Simulation summary

TPSS gives TaNiGa (No. 216) a calculated E_g (direct) of 0.203 eV.
r2SCANh gives Cd4Zn4S5Se3 (P3m1) (on the lattice of Mg4Zn4S5Se3) a calculated E_g (direct) of 1.815 eV.
r2SCAN+rVV10 predicts that BiFeB2O6 (No. 148) (using the YFeB2O6 cell parameters) has a max. atomic spin moment m_s of 4.091 μB.
vdW-DF-cx predicts that tellurium disulfide (TeS2) (No. 5) ((100) biaxial strain, ε = +3.6%) (remark: doubtful: it relaxed to a cell whose proportions differ from the given one's by over 8%) has an average volume per atom of 25 Å³/atom.
DFT-r2SCAN gives Ta3ZrN4 (No. 187) an electron-phonon resistivity at 300 K of 29 μΩ cm.
DFT-PBEsol gives HfMoTiN3 (No. 164) a DOS within ~0.4 eV of E_F of 0.484 states/eV per atom, a VRH shear modulus G of 140.2 GPa, a Young's modulus E in the Hill approximation of 364.9 GPa, a single-crystal elastic constant C11 of 467.8 GPa, a single-crystal elastic constant C12 of 196.7 GPa and a single-crystal elastic constant C13 of 246.2 GPa.
DFT (LDA) gives Cu2GaPSe4 (I-42m) an average volume per atom of 22 Å³/atom.
DFT-PBEsol gives HgTl2PbBr4 (No. 12) ((010) biaxial strain, ε = -2.25%) a minimum optical phonon frequency ω_min at the Γ point (imaginary modes negative) of 14.98 cm⁻¹, an orientationally averaged electronic relative permittivity ε_r,∞ of 6.585 and a polarization-averaged long-wavelength refractive index of 2.566.
MS-PBEl predicts that Ba2CaMgN8 (No. 5) has a calculated energy band gap of 0.0 eV.
DFT-r2SCAN gives CsInC2S6 (No. 148) a calculated E_g (direct) of 1.460 eV.
DFT (LDA) predicts that Na8SeO3 (No. 221) (remark: doubtful: it includes the strain energy of another functional's geometry) has a mixing enthalpy with respect to Fm-3m Na2Se and Fm-3m Na2O of 99.5 meV per atom.
In experiments on TiO2 (P42/mnm), the highest zone-centre phonon is 826 cm⁻¹ (rutile, Raman). DFT-PBEsol gives rutile titanium dioxide (No. 136) (remark: without LO-TO splitting) a highest phonon wavenumber at q = 0 (without LO–TO splitting) of 794 cm⁻¹.